DFT results

* AlGaPSb (Pmc2₁, no. 26): HSE06 formation enthalpy -0.38 eV per atom
* MgZnTl₂F₆ (Fm3̄m, no. 225): PBEsol (remark: without LO-TO splitting) highest Γ-point phonon frequency 459 1/cm
* GaAs: r2SCAN cell length a 5.668 angstrom, D_calc 5.276 g/cm³, average nearest-neighbor distance 2.454 angstrom, average distance between As and its 4 nearest neighbours 2.454 angstrom; vs measured: a = 5.65 Å (300 K), density = 5.32 g/cm³ (zincblende, 300 K)
* Sc2Te (I4/mmm): HSE06 calculated energy gap 0.00 eV
* La₂AgSi (Fm3̄m, no. 225): MS-PBEl average volume per atom 26.5 A^3/atom
* LuGdO4 (Cm): SevenNet-0 (machine-learned potential) (remark: without LO-TO splitting) highest Γ-point phonon frequency 665 1/cm
* Hf4Ta2Nb2Si3Ge (C2): HSE06 N(E) within ~0.4 eV of E_F 0.361 states/eV per atom, Hf₂TaNbGe₂–Hf₂TaNbSi₂ mixing energy (Immm endmembers as reference) -0.182 meV atom⁻¹
* Pt₂CuAl₃ (P3̄m1, no. 164): r2SCAN bulk resistivity at room temperature 12.4 μΩ·cm
* BSb (R-3m): r2SCAN+rVV10 calculated energy gap 0.00 eV
* KLaTi₂O₆ (P4/mmm, no. 123): PBEsol (remark: without LO-TO splitting) highest Γ-point phonon frequency 739 1/cm
* PtRh₂Cd (Cmmm, no. 65), on the lattice of PtRh2Zn: LDA calculated energy gap 0.00 eV
* BaVPO₆ (P312, no. 149): PET-OMAD-S (machine-learned potential) average volume per atom 12.8 A^3/atom; vs measured: BaVPO6 (P21/c): volume = 13.70 Å³/atom (diffraction)